Simulation summary

We ran HSE06 on electron carriers in CuSnTm (P63/mmc) and found that its S (900 K, doping 1e+18 cm⁻³) is -7 μV/K, its S (900 K, doping 1e+19 cm⁻³) is -7 μV/K, its S (900 K, doping 1e+20 cm⁻³) is -7 μV/K and its S (900 K, doping 1e+21 cm⁻³) is -7 μV/K.
We ran r2SCAN+U on 2H-AgFeO2 (P63/mmc) (at 300 K) and found that its cubic anharmonicity of the forces at classical thermal amplitudes as a percentage of the harmonic term is 18, its 4ph percentage of the scattering rate of heat-carrying modes is 16 and its coherence contribution to lattice thermal conductivity in percent is 1.
We ran r2SCAN on melilite-type Be2GeLa2O7 and found that its average volume per atom is 12.2 Å^3/atom. In the lab, it shows a volume of 12.26 Å³/atom (diffraction).
We ran r2SCAN on Ca3Ni7B2 (R-3m) and found that its slope of ω(P) for the highest-energy phonon is 5.9 cm-1/GPa, its Grüneisen parameter of the highest-frequency mode is 1.09, its lowest Grüneisen parameter among modes from 50 cm-1 upward is 0.38 and its bulk modulus (K) is 114 GPa.
When ZnMo2O7 (P21) is calculated with r2SCAN, the average Zn vibrational frequency ωav is 176 cm⁻¹, the average Mo vibrational frequency ωav is 292 cm⁻¹ and the average O vibrational frequency ωav is 438 cm⁻¹.
We ran HSE06 with spin–orbit coupling on electron carriers in glaserite K3NaO8S2 and found that its S (300 K, doping 1e+18 cm⁻³) is -406 μV/K, its S (300 K, doping 1e+19 cm⁻³) is -215 μV/K and its S (300 K, doping 1e+20 cm⁻³) is -69 μV/K.
We ran r2SCAN with spin–orbit coupling on hole-type charge carriers in kukharenkoite-(La) (Ba2C3FLaO9) and found that its S (600 K, doping 1e+18 cm⁻³) is 670 μV/K, its S (600 K, doping 1e+19 cm⁻³) is 471 μV/K, its S (600 K, doping 1e+20 cm⁻³) is 273 μV/K and its S (600 K, doping 1e+21 cm⁻³) is 89 μV/K.
When calcite-type BInO3 (300 K) is calculated with r2SCAN, the 50% thermal conductivity accumulation frequency is 89 cm⁻¹ and the 90% thermal conductivity accumulation frequency is 181 cm⁻¹.